LiHS [Pmc21] was studied in HSE06@PBE, where its calculated Eg^dir equals 4.593 eV.

CdSiSb2 [P4/mmm] was studied in GGA-PBEsol, where its formation enthalpy equals 0.29 eV/atom.

Within PBE0, scandium zinc indium oxide (ScZnInO4) [R3m] (-1.6% uniaxial strain along [11-20]) is found to have a calculated Eg^dir of 4.197 eV.

PbTi2SnO6 [P4/mmm] (at 3 GPa) was studied in GGA-PBE (remark: without LO-TO splitting), where its highest-frequency Γ mode without LO–TO splitting equals 698 cm⁻¹.

Au2PbGeSe4 [I-4] was studied in GGA-PBE, where its calculated Eg^dir equals 0.691 eV.

Within CHGNet 0.3.0 (machine-learned potential), Sn6S5Se [C2/m] is found to have a cell volume per atom of 25.5 Å³/atom.

Within GGA-PBEsol, gold zirconium sulfide (Au4ZrS4) [I-42m] is found to have a cell volume per atom of 22.1 Å³/atom.

Within r2SCAN+D3(BJ), wurtzite mercury telluride (on the lattice of CdTe) is found to have a calculated E_gap of 0.00 eV. When unstrained HgTe (F-43m) is measured, the band gap is 0.0 eV (300 K).

Within DFT-LDA, tetragonal rutile tin dioxide (started as rutile) is found to have a cell volume per atom of 12.2 Å³/atom. In the lab, SnO2 (P42/mnm) shows a volume of 11.92 Å³/atom (diffraction).

Within LAK, Sr2NbTiO6 [P4/mmm] (at 2 GPa) is found to have a calculated E_gap of 0.00 eV.

Within GGA-PBEsol, tin germanide (Sn5Ge7) [C2] (+3% biaxial strain in the (010) plane) is found to have a strain energy of 9.427 meV per atom and a direction-averaged in-plane stress σip (positive for tension) of 2.093 GPa.

Within HSEsol, Ba3SrTa2O9 [P-3m1] (-0.8% biaxial strain in the (11-20) plane) is found to have a calculated E_gap of 4.92 eV.

K3SbSe4 [R3c] was studied in PET-OMAD-S+D3(BJ) (machine-learned potential) (remark: doubtful), where its cell volume per atom equals 28.5 Å³/atom. Experimentally, it has a volume of 31.74 Å³/atom (diffraction).

Within SevenNet-l3i5 (machine-learned potential), hafnium platinum nickel silicide (Hf2PtNiSi2) [P21/m] is found to have a formation enthalpy of -1.01 eV/atom.

Within GGA-PBEsol, tantalum vanadium oxide (Ta3VO8) [Immm] (at 20 GPa) is found to have a net magnetization of 0.22 μB/atom.

In5N2P2As [I-4m2] was studied in PET-OMAD-S (machine-learned potential), where its cell volume per atom equals 21.5 Å³/atom.

TaZrC2 [R-3m] (on the lattice of TaNbC2) was studied in PET-OMat-S (machine-learned potential), where its single-crystal elastic constant C44 equals 254.4 GPa, its Poisson's ratio (Hill) equals 0.240, its speed of sound (longitudinal, polycrystalline) equals 7.529 km s⁻¹, its vt (polycrystal) equals 4.401 km s⁻¹ and its Debye temperature ΘD from the average sound velocity equals 646.8 K.

cobalt copper silicide (CoCuSi2) [Pmn21] was studied in GGA-PBE, where its crystal density equals 5.867 g/cm3, its mean nearest-neighbour distance equals 2.298 Å, its unit-cell edge length a equals 3.398 Å, its unit-cell edge length b equals 5.217 Å, its lattice constant c equals 5.705 Å and its average distance from the Si site to its 6 nearest neighbors equals 2.388 Å.

Within MEAM (force field), hexagonal close-packed lithium metal (+2.4% biaxial strain in the (11-20) plane) is found to have a cell volume per atom of 21.9 Å³/atom. As measured, unstrained Li (P63/mmc) has a volume of 21.34 Å³/atom (78 K, diffraction).

Within r²SCAN, hafnium disilicide [P6/mmm] is found to have a N(E) within ~0.2 eV of EF of 0.492 states/eV per atom, a ⟨vF⟩ of 7.849 10⁵ m/s and a relative energy E_rel (reference: Fddd structure) of 355.0 meV per atom.

Within PET-OMat-S (machine-learned potential), HfAlTaN3 [P3m1] is found to have a lowest optical-branch frequency at the BZ center (negative for an imaginary mode) of 115.1 cm⁻¹.

Cd3HgSTe3 [Pm] (+1% biaxial strain in the (100) plane, other dimensions held) was studied in RPBE, where its strain energy equals 1.878 meV per atom and its direction-averaged in-plane stress σip (positive for tension) equals 0.830 GPa.

Within PET-OMat-S (machine-learned potential), hafnium titanium vanadium silicide (HfTi2VSi4) [Pmmm] is found to have an isotropic shear modulus μ (Hill approximation) of 47.44 GPa and a Young's modulus (Voigt–Reuss–Hill average) of 127.2 GPa.

barium lead tin oxide (BaPbSn2O6) [Amm2] was studied in GGA-PBE, where its formation enthalpy equals -1.75 eV/atom.